{"formula": "beta-gallium selenide", "case": "Fe_Ga defect, substitution level 1/16", "xc": "HSE12", "remark": "doubtful", "calculated widest DOS gap near the Fermi level EF [eV]": 0.811, "measured": "undoped GaSe (P63/mmc): band gap 2.0 eV"}
{"formula": "Ag6SiSO8", "sg": "I41/amd", "case": "Na substituting for Ag (5-fold site), 1 in 12", "xc": "hybrid DFT (HSE06)", "calculated highest occupied to lowest unoccupied eigenvalue gap [eV]": 1.315}